[GGA-PBEsol] Nb4CN2 in I-4m2: minimum optical phonon frequency ω_min at the Γ point (imaginary modes negative) = 149.9 cm⁻¹
[PBEsol+D3] ordered AlP0.2As0.8 in R3m, neutral interstitial P, 30-atom cell, from the pure elements (remark: doubtful: it includes the strain energy of another functional's geometry): defect formation enthalpy ΔH_f = 2.34 eV
[MACE-MPA-0 (machine-learned potential)] CaSrBrCl3 in R3m: compression modulus = 34 GPa
[HSE06@PBE] BaS2 in C2/c, (010) surface, 9.6 Å film: calculated band gap = 2.74 eV [measured: BaS2 (C2/c): band gap = 2.72 eV (nanostructure, diffuse reflectance)]
[WC] GeSi5 in Imm2: calculated E_g^dir = 0.950 eV
[DFT-LDA] ZnSnSe2 in R3m: calculated E_g^dir = 0.747 eV
[PBE+D3(BJ)] Nb2W2SSe7 in P3m1, neutral W-on-Nb antisite (site 1 of 2), 48-atom cell: mean radial displacement of the defect's first coordination shell (positive outward) = -0.040 angstrom, largest atomic shift in the host crystal = 0.073 angstrom
[GGA-PBEsol] GdNi5 in P6/mmm: net magnetic moment μ = 1.37 μB/atom [measured: saturation moment per atom = 1.02 μB (CaCu5 type, 1.4 K)]
[vdW-DF-cx] Si2CGe in Pmc21, substitutional P impurity at the Ge site, 12.5% P: DOS near E_F (about ±0.4 eV) = 0.128 states/eV per atom
[GGA-PBE] NbTaLi2O6 in R-3: C13 = 97.88 GPa, C33 = 275.6 GPa, C44 = 111.0 GPa, Poisson's ratio ν_H in the Hill approximation = 0.220, polycrystalline longitudinal sound velocity = 6.841 km s⁻¹, v_t (polycrystal) = 4.097 km s⁻¹
[GGA-PBE] ordered GaAs0.2Sb0.8(1 0 0) surface in Imm2, 8.7 Å film: VBM depth below vacuum = 4.63 eV
[PBE+D3] In3GaSe4 in Pm, sheet, 2 layers (remark: doubtful): EA = 4.46 eV